Au (Fm-3m), -3% uniaxial strain along [001] / r2SCAN meta-GGA / ⟨d_NN⟩ 2.895 Å / minimum first-shell coordination distance d_min of Au 2.895 Å / longest Au–neighbour distance in the first coordination sphere 2.960 Å
Mg2Al2S2Se3 (P-3m1), uniaxial strain ε = -4.5% along [1-100] / HSE06+D3 / theoretical E_g 1.9 eV
Sc4SnO8 (C2/m) / SevenNet-l3i5 (machine-learned potential) (remark: without LO-TO splitting) / maximum zone-center phonon frequency (no LO-TO splitting) 650 1/cm
CaZn7O8 (P3m1) / r2SCAN meta-GGA / average volume per atom 12 Å^3/atom
Zr2NiSi (P2_1/m) / MACE-MPA-0 (machine-learned potential) / ΔH_f -0.7 eV/atom
NaRbBi2O4 (C2) / r2SCAN meta-GGA / effective mass of electrons 0.59 mₑ
Ba3La3YO9 (R3) / HSE06 hybrid DFT / theoretical E_g 4.3 eV
Au2AgGa (P4/mmm), lattice parameters set to Pd2AgGa values / r2SCAN meta-GGA / ⟨d_NN⟩ 2.687 Å / mean bond length between the Au site and its 13 nearest neighbours 2.833 Å
InGa5AlP7 (R3m) / PET-MAD-S 1.6 (machine-learned potential) / elastic modulus C44 39.19 GPa / ν_H 0.253 / H_V (empirical estimate) 6.775 GPa / polycrystalline longitudinal sound velocity 5.834 km s⁻¹ / polycrystalline transverse sound velocity 3.353 km s⁻¹ / Debye temperature derived from elastic moduli 401.8 K
La2CoGe (R3m) / r2SCAN meta-GGA / ΔH_f -0.4 eV/atom
RbPtF6 (R-3m) / HSE06 hybrid DFT (remark: doubtful: it includes the strain energy of another functional's geometry) / ΔH_f -1.7 eV/atom
MgBeGe2AsP3 (P1) / r2SCAN meta-GGA / effective mass of electrons 0.24 mₑ
CaIr2SiGe (I4mm), +2% biaxial strain in the (100) plane / MS1 / average volume per atom 18 Å^3/atom
NaLi2AgI4 (I-42m), uniaxial strain ε = -4.5% along [110] / r2SCAN meta-GGA / elastic strain energy 2.716 meV atom⁻¹ / σ (uniaxial, tension positive) -0.554 GPa
Rb2TiBr2Cl4 (I4/mmm) / r²SCAN+D3(BJ) (remark: doubtful) / hole effective mass m_h* harmonically averaged over directions 1.264 mₑ
Ta2VN3 (P-62c) / HSE06 hybrid DFT / DOS within ~0.4 eV of E_F 0.143 states/eV per atom / Hill shear modulus 196.2 GPa / VRH Young's modulus 489.4 GPa / elastic modulus C11 562.9 GPa / elastic modulus C12 234.6 GPa / elastic modulus C13 149.7 GPa
LaTiSi3 (P63/mmc) / DFT (PBEsol) (remark: doubtful) / DOS within ~0.2 eV of E_F 0.268 states/eV per atom
WMo3 (P4/nmm) / PET-MAD-S 1.6 (machine-learned potential) / average volume per atom 16 Å^3/atom
Ag2CuAl (P4mm) / DFT-LDA / DOS within ~0.2 eV of E_F 0.253 states/eV per atom / average band velocity magnitude at E_F 11.04 10⁵ m/s
C40 chromium disilicide (P6_222), under biaxial strain of -3% in the (0001) plane / BLYP / average volume per atom 12 Å^3/atom; vs experiment: unstrained CrSi2 (P6422): volume 12.02 Å³/atom (diffraction)
β-hafnium molybdate (C2/c), under biaxial strain of +2% in the (001) plane / HSE06 hybrid DFT / lattice parameter a 11.56 Å / lattice constant b 8.174 Å / c lattice constant 7.464 Å / density ρ 5.643 g/cm3 / ⟨d_NN⟩ 1.818 Å / minimum first-shell coordination distance d_min of Hf 2.142 Å; vs experiment: HfMo2O8 (C2/c): a = 11.414, b = 7.91, c = 7.439 Å (powder X-ray diffraction, on the paper's own axes)
ZrAlZn (I4mm) / HSE06 hybrid DFT / theoretical E_g 0.0 eV
Ta2TiSi3C6 (P3m1), +1.2% shear strain between [0001] and [11-20] / DFT-LDA / DOS within ~0.4 eV of E_F 0.317 states/eV per atom
Au4SnSb (P4mm) / DFT (PBEsol) / average volume per atom 20 Å^3/atom
TiTaCr4 (F-43m), under biaxial strain of -2% in the (110) plane / r2SCAN meta-GGA / average volume per atom 13 Å^3/atom
Si4C3Ge (I-42m), uniaxial strain ε = +1% along [110] / PET-OMat-S (machine-learned potential) / elastic strain energy 1.123 meV atom⁻¹ / σ (uniaxial, tension positive) 2.887 GPa
MoAs2 (molybdenum diarsenide) (C2/m), under biaxial strain of +1.6% in the (001) plane / HISS / theoretical E_g 0.0 eV; vs experiment: unstrained MoAs2 (C2/m): band gap 0 eV (a metal, no gap)
CsNa2ScCl6 (R3) / PET-OMAD-S (machine-learned potential) / lowest optical phonon frequency at Γ (imaginary shown as negative) 60.49 1/cm
MgCu2SiSeTe3 (Cm), +0.75% biaxial strain in the (001) plane / r²SCAN+D4 / theoretical E_g 1.1 eV
Zn4STe3 (R3m) / DFT (PBEsol) / average volume per atom 26 Å^3/atom
Sr4SbBiO (I4mm), lattice parameters set to Ba4SbBiO values / DFT (PBEsol) / lowest optical phonon frequency at Γ (imaginary shown as negative) 46.09 1/cm
Ba3Sr3As4P2 (P-62m) / DFT (PBEsol) (remark: doubtful: the gap is so narrow that the bands may be inverted) / effective mass of electrons 0.25 mₑ